DFT results

With LAK, we obtain for NaBrO3 [P213, no. 198] an isotropic shear modulus of 20.6 GPa, an isotropic Young's modulus of 52.7 GPa, an isotropic Poisson's ratio of 0.276, an elastic constant C11 of 72.8 GPa, an elastic constant C12 of 22.4 GPa and an elastic constant C13 of 22.4 GPa. Measurements on it find a shear modulus of 16.68 GPa (cubic, single crystal, 298 K, Hill average of single-crystal constants, adiabatic, ultrasonic pulse), a Poisson's ratio of 0.265 (cubic, single crystal, 298 K, Hill average of single-crystal constants, adiabatic, ultrasonic pulse), a C11 of 54.5 GPa (cubic, single crystal, 298 K) and a C12 of 19.1 GPa (cubic, single crystal, 298 K).

With GGA-PBEsol, we obtain for AlSb a longitudinal speed of sound of 4.68 km/s, a transverse speed of sound of 2.62 km/s and a Debye temperature of 280 K. Experiment gives it a longitudinal speed of sound of 4.85 km/s (298 K), a transverse speed of sound of 2.84 km/s and a Debye temperature of 292 K (referred to 0 K).

With RPBE, we obtain for chalcopyrite InCuSe2 [I-42d, no. 122] a bulk modulus of 46 GPa. When InCuSe2 (I-42d) is measured, the bulk modulus is 62 GPa (chalcopyrite).

With PBE+D3, we obtain for Nb3Au [Pm-3n] an energy of formation of -0.11 eV/atom.

Calculations on corundum (Al2O3) (geometry optimized with r2SCAN) with DD-r2SCANH yield a calculated least direct gap of 10.18 eV. In the lab, Al2O3 (R-3c) shows a band gap of 9.57 eV (at an unstated temperature, by vacuum ultraviolet spectroscopy).

Calculations on columbite Nb2CaO6 with vdW-DF-cx yield a lattice constant a of 14.974 Å, a lattice constant b of 5.741 Å and a lattice constant c of 5.211 Å. Measurements on Nb2CaO6 (Pbcn) find a = 14.986, b = 5.748, c = 5.225 Å (powder, X-ray diffraction, on the paper's own axes).

With rVV10, we obtain for CrSc3O6 [R-3, no. 148] a spin moment of Cr of 2.37 μB.

Calculations on Nb2Mn4O9 [P-3c1, no. 165] with HSEsol yield a lattice constant a of 5.261 Å and a lattice constant c of 14.173 Å. In the lab, it shows a = 5.327, c = 14.308 Å (powder, 295 K, X-ray diffraction).